DFT results

Co3TaTi2(101) surface (space group P4/mmm), d_slab = 8.2 Å
functional: SevenNet-l3i5 (machine-learned potential)
surface energy: 1.75 J/m²

Mn6Ge2P(10-10) surface (space group P-62m), d_slab = 5.5 Å
functional: GGA-PBEsol
net magnetic moment: 1.61 μB per atom

Pb2Fe (space group I4/mcm)
functional: r²SCAN
density: 11.35 g/cm³
mean distance to the nearest neighbour: 2.906 Å
lattice constant a: 7.071 Å
lattice constant c: 5.505 Å
mean distance from Pb to its 15 nearest neighbours: 3.403 Å

Mo11V, (001) surface slab, around 13 Å thick, {110} surface in the parent cubic setting
functional: r²SCAN
work function: 4.59 eV

Na2UO3 (space group C2/m), (010) surface, 10.2 Å film
functional: HISS
remark: doubtful: it includes the strain energy of another functional's geometry
surface energy: 0.71 J/m²

TiNaCs2Cl6, (110) surface slab, ~11 Å thick, outermost Cl replaced by F
functional: HSE06
calculated band gap: 1.63 eV

CuBa(11-20) surface (space group R-3m), d_slab = 4.4 Å
functional: SG4
work function: 2.36 eV
expt.: CuBa (P63/mmc): work function 2.5 eV

AlFeLa2O6(100) surface (space group I4/m), d_slab = 5.4 Å
functional: HISS
remark: not the ground state
electron affinity: 2.32 eV

Ta3Ni4 (space group I4/mmm), (100) surface, 7.8 Å film
functional: MACE-MPA-0 (machine-learned potential)
surface energy: 2.54 J/m²

barium magnesium tetrafluoride(010) surface (space group Cmcm), d_slab = 7.2 Å
functional: r²SCAN-L
ionization potential: 8.11 eV

Mo3BaTe3(0001) surface (space group P63/m), d_slab = 6.8 Å
functional: GGA-PBEsol
work function: 3.26 eV

Ni5O8(100) surface (space group C2/m), d_slab = 4.5 Å
functional: HSE06
remark: not the ground state
calculated band gap: 2.50 eV

indium orthovanadate-V, P_In, site fraction 1/4
functional: r²SCAN
mean distance from the doped site to its 6 nearest neighbours: 2.032 Å
change in volume per atom: 5.650 %

iron(III) titanate (space group C2/c), vanadium replacing titanium, site fraction 1/4
functional: TM
net spin moment of the cell: 1 μB
largest spin moment on one atom: 3.781 μB

LaNbSi3 (space group P63/mmc), (11-20) surface, 12.4 Å film
functional: GGA-PBEsol
work function: 4.35 eV

SnHfS2Te2 (space group Cm), Se_Te (site 3 of 3), site fraction 1/12
functional: r²SCAN
density of states within about 0.4 eV of the Fermi level: 0.248 states/eV per atom

Cd4Rb3CsO2Se4 (space group P1)
functional: SevenNet-0 (machine-learned potential)
bulk modulus: 20 GPa

Bi2MgBa2 (space group Cmc21), As_Bi (8-fold site), site fraction 1/12
functional: DD-RSH-CAM
calculated widest gap near the Fermi level: 1.035 eV
calculated gap between filled and empty levels: 1.035 eV

CuIrLaCa(110) surface (space group Amm2), d_slab = 8.6 Å
functional: HSE06
remark: doubtful: it includes the strain energy of another functional's geometry
surface energy: 0.82 J/m²

Cd3ZnMg4Te8 (space group C2)
functional: HSE06
mean distance from Zn to its 4 nearest neighbours: 2.692 Å
mean distance from Cd to its 4 nearest neighbours: 2.836 Å

Zr5BSn3 (space group P63/mcm), neutral Sn vacancy, 36-atom cell, from the pure elements
functional: r²SCAN-L
remark: doubtful: it includes the strain energy of another functional's geometry
formation energy: 3.38 eV

NiCoV2Si2(11-20) surface (space group R-3m), d_slab = 5.7 Å
functional: r²SCAN
density of states within about 0.2 eV of the Fermi level: 0.661 states/eV per atom
spin polarisation near the Fermi level: 25.71 %
largest spin moment on one atom: 2.173 μB

Ga3PtY3 (space group P-1), Ge_Ga (next to 1 Ga and 3 Pt), site fraction 1/12
functional: r²SCAN
substitution energy: -0.22 eV

NiPdPtCo(100) surface (space group I-4m2), d_slab = 7.5 Å
functional: vdW-DF-cx
net magnetic moment: 0.87 μB per atom